Calculated properties

Calculations on ordered FeS0.25Te0.75 [Pmm2, No. 25] (biaxially strained by -1% in the (100) plane) with DFT-PBEsol yield a volume of 19.8 Å³/atom.

With SevenNet-0 (machine-learned potential), we obtain for Al1 Fe1 La2 O6 [Fm-3m, No. 225] (at p = 5 GPa) a volume of 11.4 Å³/atom.

Calculations on ordered ZnSe0.5Te0.5 [P3m1, No. 156] ((0001) biaxial strain, ε∥ = +3%, ε⊥ = 0) with DFT-PBEsol yield a mean distance to the nearest neighbour of 2.530 Å, a shortest distance from Te to its first shell of neighbours of 2.627 Å and a longest distance from Te to its first shell of neighbours of 2.655 Å.

With PET-OMat-S (machine-learned potential), we obtain for Al8 Cu2 Ni5 Rh1 [Cmmm, No. 65] (remark: without LO-TO splitting) a top optical phonon of 358 cm-1.

Calculations on Al2 In1 N6 Sc3 [P3m1, No. 156] with SCAN yield a hole mass (harmonic mean over directions) of 0.642 m_e.

With PBE0@PBE, we obtain for Na4Mg2SeS3 [Fmm2] a calculated smallest direct gap of 4.314 eV.

With DFT-PBEsol, we obtain for In3 Ni2 [P-3m1, No. 164] a density of states within about 0.2 eV of the Fermi level of 0.330 states/eV per atom.

Calculations on 2H-Si0.5Ge0.5 (uniaxial strain ∥ [11-20]: -1.2%) with DFT (LDA) (remark: without LO-TO splitting) yield a top optical phonon of 417 cm-1. In the lab, Si0.5Ge0.5 (diamond-type random alloy, Fd-3m) shows a highest zone-centre phonon of 490 cm⁻¹ (film, 300 K, Raman scattering).